PBE+D3 run on orthorhombic Al3PAs2 (space group Imm2, No. 44), ε_[010] = -1%, uniaxial finished: volume = 22.3 Å³ per atom
DFT-r2SCAN run on hexagonal BiAlO3 (space group P6_3/mmc, No. 194) finished: volume = 12.8 Å³ per atom
DFT-PBEsol run on trigonal CoPtCu (space group P3m1, No. 156) finished: volume = 12.6 Å³ per atom
DFT-PBEsol run on cubic CsGeBr3 finished: volume = 33.2 Å³ per atom
SevenNet-0 (machine-learned potential) run on monoclinic Ga2AlBN4 (space group Pm, No. 6), ε_biax = -1% in the (001) plane finished: volume = 9.7 Å³ per atom
PET-MAD-S 1.6 (machine-learned potential) run on cubic Cu2O (space group Pn-3m, No. 224) finished: volume = 12.7 Å³ per atom [measured: volume = 12.96 Å³/atom (diffraction)]
DFT (LDA) run on trigonal Co7Ge2Si2 (space group P3m1, No. 156), ε_biax = +2% in the (10-10) plane finished: volume = 11.3 Å³ per atom
DFT-PBEsol run on cubic Zr3Ni3Sb4 (space group I-43d, No. 220), 7.5 GPa finished: volume = 17.4 Å³ per atom [measured: Zr3Ni3Sb4 (I-43d) at ambient pressure: volume = 18.60 Å³/atom (295 K, diffraction)]
MACE-MPA-0 (machine-learned potential) run on trigonal NbZrC2 (space group P3m1, No. 156) finished: volume = 13.9 Å³ per atom
rigid-ion Morse (force field) run on tetragonal BaSrZr2O6 (space group P4/mmm, No. 123), 1.5 GPa finished: volume = 14.5 Å³ per atom
DFT-PBE run on orthorhombic Sr2ZnS3 (space group Pnma, No. 62), ε_biax = -2.4% in the (001) plane finished: volume = 23.4 Å³ per atom
DFT-PBEsol run on tetragonal Sn3Si7 (space group I-4m2, No. 119), ε_[001] = -0.75%, uniaxial finished: volume = 23.7 Å³ per atom
DFT-PBE run on TaNiAl (space group Amm2) finished: volume = 14.1 Å³ per atom
DFT (LDA) run on tetragonal Ca2PbSnF8 (space group P4mm, No. 99) finished: volume = 14.2 Å³ per atom
DFT-r2SCAN run on tetragonal BaAl2HfO6 (space group P4/mmm, No. 123) finished: volume = 10.4 Å³ per atom
DFT-PBE run on hexagonal Hf6TaCo3C8 (space group P6/mmm, No. 191) finished: volume = 10.9 Å³ per atom
DFT (LDA) run on trigonal Ge2SbGaSe5 (space group P3m1, No. 156) finished: volume = 22.1 Å³ per atom
DFT (LDA) run on AlB2-type WB2 (space group P6/mmm) finished: volume = 8.5 Å³ per atom [measured: volume = 8.03 Å³/atom (diffraction)]
MACE-MPA-0 (machine-learned potential) run on monoclinic Ag5Cl4Br (space group C2/m, No. 12), ε_biax = -3% in the (001) plane finished: volume = 22.6 Å³ per atom
WC run on rhombohedral LiBiBr6 (space group R-3, No. 148) finished: volume = 28.8 Å³ per atom
rev-vdW-DF2 run on Zr2S3Se (space group P3m1) finished: volume = 23.4 Å³ per atom
Stillinger-Weber (force field) run on rhombohedral CdZn3S3Se (space group R3m, No. 160), ε_[0001] = -0.5%, uniaxial finished: volume = 21.8 Å³ per atom
PBE+D3 run on fluorite CdF2, 12 GPa finished: volume = 12.4 Å³ per atom [measured: CdF2 (Fm-3m) at ambient pressure: volume = 13.03 Å³/atom (diffraction)]
DFT-PBEsol run on orthorhombic Fe2Ga (space group Cmmm, No. 65), 12 GPa finished: volume = 11.1 Å³ per atom
GFN1-xTB (tight binding) run on PtNi7Si8 (space group Cm), +3% uniaxial strain along [010] (remark: doubtful: it relaxed to a cell whose proportions differ from the given one's by over 8%) finished: volume = 14.4 Å³ per atom
PET-OMat-S (machine-learned potential) run on tetragonal MgCd2ZnSe4 (space group I-4, No. 82), ε_biax = +2.4% in the (001) plane finished: volume = 27.9 Å³ per atom
PBE+D3 run on hawleyite (CdS) finished: volume = 25.6 Å³ per atom [measured: volume = 24.81 Å³/atom (diffraction)]
MACE-MPA-0 (machine-learned potential) run on orthorhombic TiV2W3N6 (space group Imm2, No. 44), ε_[001] = -1.5%, uniaxial finished: volume = 9.4 Å³ per atom
PET-MAD-S 1.6+D3(BJ) (machine-learned potential) run on tetragonal BaCaTi2O6 (space group P4/mmm, No. 123), ε_biax = +1% in the (001) plane finished: volume = 12.1 Å³ per atom
DFT-r2SCAN run on HfZrW2P4 (space group Pmm2), -2.25% biaxial strain in the (010) plane finished: volume = 15.7 Å³ per atom
PET-OMat-S (machine-learned potential) run on tetragonal La2FeAlO6 (space group P4/mmm, No. 123) finished: volume = 11.2 Å³ per atom
DFT-r2SCAN run on trigonal TiVNbN3 (space group P3m1, No. 156) finished: volume = 9.6 Å³ per atom